{"formula": "La6ZrO12", "sg": "R-3, #148", "xc": "r2SCAN meta-GGA", "formation energy from the elements [eV atom⁻¹]": -3.5}
{"formula": "Ba4SbAsO", "sg": "I4mm, #107", "xc": "r2SCAN+rVV10", "formation energy from the elements [eV atom⁻¹]": -1.8}
{"formula": "LiNi2Al8", "sg": "P21/c", "xc": "r2SCAN meta-GGA", "formation energy from the elements [eV atom⁻¹]": -0.3}
{"formula": "Ag2HgGeTeS3", "sg": "Cm, #8", "xc": "r2SCAN+rVV10", "formation energy from the elements [eV atom⁻¹]": -0.2}
{"formula": "CeTa2O6", "sg": "P4/mmm, #123", "xc": "r2SCAN meta-GGA", "formation energy from the elements [eV atom⁻¹]": -3.3}
{"formula": "Sm6OsO12", "sg": "R-3", "xc": "r2SCAN meta-GGA", "formation energy from the elements [eV atom⁻¹]": -3.2}
{"formula": "NdRu3B2", "sg": "P6/mmm, #191", "xc": "r2SCAN meta-GGA", "formation energy from the elements [eV atom⁻¹]": -0.5}
{"formula": "Hf5Ru3", "sg": "P4/mmm, #123", "xc": "r2SCAN meta-GGA", "formation energy from the elements [eV atom⁻¹]": -0.6}
{"formula": "ZnMn2Te4", "sg": "Fd-3m", "xc": "r2SCAN meta-GGA", "formation energy from the elements [eV atom⁻¹]": -0.5}
{"formula": "terbium monotelluride", "sg": "Fm-3m, #225", "xc": "r2SCAN+rVV10", "formation energy from the elements [eV atom⁻¹]": -1.6, "lab value": "formation enthalpy -1.762 eV/atom (powder, 298 K, EMF of concentration cells)"}
{"formula": "CoSbS", "sg": "P213", "xc": "r2SCAN meta-GGA", "formation energy from the elements [eV atom⁻¹]": -0.3}
{"formula": "potassium wolframate", "sg": "C2/m, #12", "xc": "r2SCAN+rVV10", "formation energy from the elements [eV atom⁻¹]": -2.4, "lab value": "formation enthalpy -1582 kJ/mol (298.15 K, assessed thermochemical value)"}